Calculated properties

Q: What does DFT-LDA give for RbIrSe2 (space group R-3m)?
A: The average electron effective mass is 0.27 m₀.

Task: estimate the DFT (PBEsol) result for Na2LiTl2Br5 (space group C2/m).
Answer: average electron effective mass 0.62 m₀

Q: What does DFT (r2SCAN) give for NiAs-type barium monoxide (ε = +2.4% along [1-100], all other strain components zero) (remark: without LO-TO splitting)?
A: The top zone-centre optical mode is 422 cm⁻¹.
In the lab, unstrained BaO (Fm-3m) shows a highest zone-centre phonon of 146 cm⁻¹ (infrared TO mode).

Task: estimate the SOGGA11 result for CoPt2 (space group C2/m).
Answer: average volume per atom 14.2 Å^3/atom

Q: What does r2SCAN+D3(BJ) give for vacancy-ordered double perovskite cesium zirconium bromide?
A: The formation energy from the elements is -2.12 eV atom⁻¹.
In the lab, Cs2ZrBr6 (Fm-3m) shows a formation enthalpy of -1.917 eV/atom (298 K).

Task: estimate the DFT (r2SCAN) result for AuPd2Sn (space group P4/mmm).
Answer: basal-plane resistivity scaling figure of merit (ρ0λ) 9.346 10⁻¹⁶ Ω m² and bulk resistivity × MFP, c direction 9.387 10⁻¹⁶ Ω m²

Q: What does PBEsol+SOC give for Mn4Al3Si (space group P4/mmm) (+2.25% biaxial strain in the (001) plane, other dimensions held)?
A: The net spin moment is 0.78 μB per atom.

Task: estimate the r2SCAN+D3(BJ) result for wurtzite BP (space group P63mc).
Answer: low-frequency dielectric constant 8.8
When BP (phase not stated) is measured, the static permittivity is 11 (zero frequency).

Q: What does r2SCAN+SOC give for Mo2TaVC4 (space group R-3m)?
A: The formation energy from the elements is -0.27 eV atom⁻¹.

Task: estimate the DFT (PBEsol) result for GaBr2I (space group P63/mmc) (-0.5% biaxial strain in the (11-20) plane).
Answer: average volume per atom 38.8 Å^3/atom

Q: What does PBEsol+DMFT give for TiRuAl4 (space group Cmmm)?
A: The maximum PM-phase persistent d-shell moment is 0.206 μB, the largest instantaneous d-electron local moment is 1.649 μB and the mass enhancement m*/m is 1.150.

Q: What does rVV10 give for carbon ditelluride (space group Pa-3) (1.5 GPa) (remark: without LO-TO splitting)?
A: The top zone-centre optical mode is 1048 cm⁻¹.

Task: estimate the PBEsol+DMFT result for Ti2HfSb (space group P4/mmm).
Answer: maximum PM-phase persistent d-shell moment 0.186 μB, largest instantaneous d-electron local moment 1.664 μB and mass enhancement m*/m 1.153

Task: estimate the MACE-MPA-0 (machine-learned potential) result for Hf2NbN (space group Cmmm).
Answer: formation energy from the elements -0.75 eV atom⁻¹

Q: What does DFT (r2SCAN) give for KAgO2 (space group C2/c) (remark: without LO-TO splitting)?
A: The top zone-centre optical mode is 596 cm⁻¹.

Q: What does MACE-MPA-0 (machine-learned potential) give for strontium triarsenide (space group C2/m)?
A: The formation energy from the elements is -0.56 eV atom⁻¹.

Task: estimate the optPBE-vdW result for strontium hafnate (space group Cmcm) ((010) in-plane biaxial strain of +3%, no out-of-plane cell relaxation).
Answer: energy difference ΔE with respect to the unstrained lattice 25.64 meV atom⁻¹ and average in-plane normal stress (+ tensile, − compressive) 9.548 GPa

Q: What does DFT (PBEsol) give for Ba2Mg2As2O (space group P6_3/mmc)?
A: The average volume per atom is 24.3 Å^3/atom.

Task: estimate the EAM (force field) result for MgPt6Ag (space group Fm-3m).
Answer: bulk modulus K 240 GPa

Q: What does PET-MAD-S 1.6 (machine-learned potential) give for Ca2ThS4 (space group Cmmm) (under uniaxial strain of -1.5% in the [001] direction)?
A: The average volume per atom is 27.5 Å^3/atom.

Task: estimate the rSCAN result for MgAgPdZn (space group F-43m) (in the MgRhPdZn lattice).
Answer: near-Fermi-level density of states (DOS, window half-width ≈ 0.2 eV) 0.292 states/eV per atom and mean carrier speed at the Fermi energy 11.82 10⁵ m/s

Q: What does hybrid DFT (HSE06) give for ordered Ga2SnTe0.5S0.5 (space group I-4)?
A: The average volume per atom is 27.6 Å^3/atom.

Q: What does DFT (r2SCAN) give for Nb2Al3 (space group P4/m)?
A: The formation energy from the elements is -0.39 eV atom⁻¹.

Task: estimate the DFT (r2SCAN) result for ordered Sn0.125Si0.375Ge0.5 (space group P3m1) (1.5 GPa) (remark: without LO-TO splitting).
Answer: top zone-centre optical mode 465 cm⁻¹

Q: What does PET-OMAD-S (machine-learned potential) give for LiTiRhPb (space group F-43m)?
A: The aggregate compressional wave velocity VP is 4.307 km/s, the polycrystalline shear wave velocity is 2.025 km/s and the ΘD (elastic) is 270.6 K.

Task: estimate the PET-OMAD-S+D3(BJ) (machine-learned potential) result for AgGaTe2 (space group I-42d) (+2.4% shear strain between [100] and [001]) (remark: without LO-TO splitting).
Answer: top zone-centre optical mode 212 cm⁻¹

Task: estimate the DFT (PBEsol) result for Pd6AgAu3In2 (space group Cm).
Answer: formation energy from the elements -0.34 eV atom⁻¹

Q: What does HISS give for TaIr3Al2 (space group P4/mmm)?
A: The average volume per atom is 13.9 Å^3/atom.

Task: estimate the HSE06+D3(BJ) result for vanadium pentafluoride (space group Cc) (0.5 GPa).
Answer: theoretical min. direct gap 5.451 eV

Task: estimate the PET-OMAD-S (machine-learned potential) result for MgSnS3 (space group Pnma).
Answer: average volume per atom 20.2 Å^3/atom

Q: What does DFT (r2SCAN) give for Ba2In6BiSb (space group Amm2) (remark: without LO-TO splitting)?
A: The top zone-centre optical mode is 147 cm⁻¹.

Q: What does DFT (r2SCAN) give for Zr2VFe3 (space group R-3m) (12 GPa) (remark: doubtful)?
A: The lattice parameter a is 4.964 Å, the c lattice constant is 11.92 Å, the density is 7.854 g/cm^3, the mean nearest-neighbor separation is 2.590 Å, the shortest center-to-vertex distance in the Fe coordination polyhedron is 2.449 Å and the maximum distance from Fe to its first-shell neighbors is 2.891 Å.